CsCaP3O9 (Pnma): theory against experiment

Volume. Calculations give 16.79 Å³/atom with r2SCAN+rVV10 and 17.19 Å³/atom with r2SCAN meta-GGA. Measurements give 16.98 Å³/atom (293 K, diffraction).